When IrCoSi2 (space group Pmn21) (on the lattice of IrPtSi2) is calculated with WC, the density of states within about 0.2 eV of the Fermi energy is 0.800 states/eV per atom. When rhombohedral MnCoS2 (space group R-3m) ([0001] axis strained uniaxially by +1%) is calculated with DFT (LDA), the net magnetic moment μ is 1.08 μB per atom. We ran DFT (LDA) on hexagonal HfSiC2 (space group P6_3mc) and found that its calculated Eg^dir is 1.049 eV. We ran GW (G0W0@PBE) on cubic SrTiO3 (space group Pm-3m) and found that its calculated Eg^dir is 3.674 eV. Experiment gives it a smallest direct gap of 3.75 eV (cubic perovskite). When rhombohedral Fe2Co3Pt3 (space group R-3m) is calculated with DFT-PBEsol, the volume is 12.7 Å³ per atom. We ran DFT-PBE on rhombohedral ordered K0.5Li0.5NbO3 (space group R3) and found that its calculated electronic band gap is 2.71 eV. When Fe3Co5 (space group Amm2) (-1.2% biaxial strain in the (001) plane) is calculated with MEAM (force field), the E_strained − E_unstrained is 3.446 meV/atom and the ⟨σ∥⟩ (tension positive) is -4.031 GPa. We ran PBE+D3(BJ) on cubic caesium hydride (space group Pm-3m) and found that its calculated electronic band gap is 2.69 eV. Measurements on CsH (Fm-3m) find a band gap of 4.4 eV (at zero pressure). When PbZnTe2 (space group P63mc) is calculated with rVV10, the calculated Eg^dir is 0.990 eV. We ran DFT-PBE on LaCrGe3 (space group P63/mmc) (spins ferromagnetic) and found that its net magnetic moment μ is 0.27 μB per atom. When LaCrGe3 (hexagonal, P63/mmc) is measured, the saturation moment per atom is 0.25 μB. We ran DFT-PBEsol on Na4BaCS (space group P-6m2) and found that its volume is 25.0 Å³ per atom. We ran PBE+U on SrNi2As2O8 (space group R-3) and found that its volume is 12.6 Å³ per atom. We ran PET-MAD-S 1.6 (machine-learned potential) on tetragonal HgPbSe2 (space group P4/mmm) and found that its Voigt–Reuss–Hill shear modulus is 23.89 GPa, its Hill Young's modulus EH is 62.24 GPa, its C11 is 84.25 GPa, its C12 is 45.61 GPa, its C13 is 29.41 GPa and its C33 is 94.97 GPa. We ran DFT (LDA) on tetragonal Pb2CGe (space group P-4m2) and found that its density of states within about 0.2 eV of the Fermi energy is 0.305 states/eV per atom. We ran DFT-PBEsol on hexagonal PdNi3In2 (space group P-6m2) and found that its volume is 15.8 Å³ per atom. We ran LDA+SOC on W3MoTe8 (space group Pm) (+0.75% uniaxial strain along [001]) and found that its density of states within about 0.4 eV of the Fermi energy is 0.325 states/eV per atom. We ran DFT-PBEsol on orthorhombic TaWTi2Si4 (space group Pmm2) and found that its volume is 14.8 Å³ per atom. When trigonal TaW2MoSe8 (space group P3m1) (under biaxial strain of -1.2% in the (0001) plane) is calculated with GFN1-xTB (tight binding), the calculated electronic band gap is 0.00 eV. We ran DFT-PBEsol on tetragonal TiTaC2 (space group P4/mmm) and found that its density of states within about 0.2 eV of the Fermi energy is 0.296 states/eV per atom and its average vF is 6.951 10⁵ m/s. When monoclinic ordered Zr0.25Hf0.75N (space group C2/m) is calculated with PET-OMat-S (machine-learned potential), the enthalpy of formation is -1.82 eV atom⁻¹. We ran PBE+D3(BJ) on hexagonal MoReP2Cl2 (space group P-6m2) and found that its density of states within about 0.2 eV of the Fermi energy is 0.858 states/eV per atom. When monoclinic In4GaAlP6 (space group Cm) ([100] axis strained uniaxially by +1.5%) is calculated with DFT-PBE, the directional harmonic mean hole mass ⟨1/mh*⟩⁻¹ is 0.146 mₑ, the E_strained − E_unstrained is 1.268 meV/atom and the longitudinal stress in uniaxial tension (+) or compression (−) is 1.068 GPa. When orthorhombic Pt3Pd2Ge2Si3 (space group Cmmm) is calculated with AM05, the density of states within about 0.2 eV of the Fermi energy is 0.356 states/eV per atom. When wurtzite zinc telluride (space group P6_3mc) is calculated with DFT-PBE, the calculated electronic band gap is 1.10 eV. As measured, ZnTe (P63mc) has a band gap of 2.3 eV (nanostructure, micro-photoluminescence of single nanowires at room temperature). We ran rSCAN on WC-type chromium monocarbide ((0001) biaxial strain, ε∥ = -3%, ε⊥ = 0) and found that its density of states within about 0.2 eV of the Fermi energy is 0.268 states/eV per atom, its average vF is 4.216 10⁵ m/s, its E_strained − E_unstrained is 41.77 meV/atom and its ⟨σ∥⟩ (tension positive) is -28.37 GPa. When monoclinic Li5NbO5 (space group C2/m) is calculated with HSE06@PBE, the calculated electronic band gap is 5.04 eV. We ran DFT-PBE on tetragonal Co10B4CTe (space group I422) and found that its a-axis length is 5.363 angstrom, its lattice parameter c is 10.44 angstrom, its volumetric mass density is 8.537 g/cm³, its nearest-neighbor distance averaged over all atoms is 2.037 angstrom, its shortest C–neighbor distance in the first coordination shell is 2.092 angstrom and its d_max from C to its first coordination shell is 2.092 angstrom. When tetragonal PbSi3 (space group P-4m2) (lattice fixed to that of SnSi3) is calculated with DFT-PBEsol, the frequency of the lowest Γ-point optical mode (negative values denote imaginary frequencies) is 60.86 cm-1. When trigonal MnNiSeTe (space group P3m1) is calculated with PET-OMat-S (machine-learned potential), the enthalpy of formation is -0.22 eV atom⁻¹. When monoclinic SrCuFeO3 (space group P2/m) is calculated with DFT-PBEsol, the volume is 13.7 Å³ per atom. We ran DFT-r2SCAN on C15 TaCo2 ([001] axis strained uniaxially by +3.6%) and found that its density of states within about 0.2 eV of the Fermi energy is 1.011 states/eV per atom, its spin polarisation in the vicinity of the Fermi level is 13.63 % and its maximum local spin moment is 1.736 Bohr magnetons. We ran DFT-PBE on rhombohedral MnZnHf2O6 (space group R3) (lattice fixed to that of MnZnTi2O6) and found that its net magnetic moment μ is 0.50 μB per atom.